Zr42Ru14O14N (P1), no spin | r²SCAN | atomic volume: 16.7 Å³ per atom
Pt11SiS24 (R-3, no. 148) | rev-vdW-DF2 | atomic volume: 18.5 Å³ per atom
K2Ag2SnSe4 (P2/c, no. 13) | r²SCAN | atomic volume: 28.3 Å³ per atom [measured: volume = 27.74 Å³/atom (diffraction)]
Ag2GaBS4 (I-4, no. 82) | r²SCANh | atomic volume: 18.7 Å³ per atom
Li2CeP2 (P-3m1) | r²SCAN | atomic volume: 19.9 Å³ per atom
Cs8CuAu8I16Br7 (P1, no. 1) | r²SCAN+rVV10 | atomic volume: 38.2 Å³ per atom
NaInGe2O6 pyroxene | r²SCAN | atomic volume: 12.6 Å³ per atom [measured: volume = 12.54 Å³/atom (293 K, diffraction)]
LaRuGa3 (I4mm, no. 107) | r²SCAN+rVV10 | atomic volume: 19.5 Å³ per atom
V48N30F (R-3), no spin | r²SCAN | atomic volume: 9.8 Å³ per atom
SrAg2Au (I4/mmm, no. 139) | r²SCAN-L | atomic volume: 22.7 Å³ per atom
Co3Pd2 (I4/mmm, no. 139) | r²SCAN | atomic volume: 12.7 Å³ per atom
Cu2ZnSiTe2S2 (C2, no. 5) | r²SCAN | atomic volume: 22.1 Å³ per atom
CuPt2S4 (P2/m, no. 10) | r²SCAN | atomic volume: 17.9 Å³ per atom
W23TcN48 (C222) | r²SCAN | atomic volume: 20.7 Å³ per atom
Cu3Ir3S8 (R-3m, no. 166) | r²SCAN | atomic volume: 17.0 Å³ per atom
Zr2FeGa8 (P4/mmm, no. 123) | r²SCAN | atomic volume: 16.5 Å³ per atom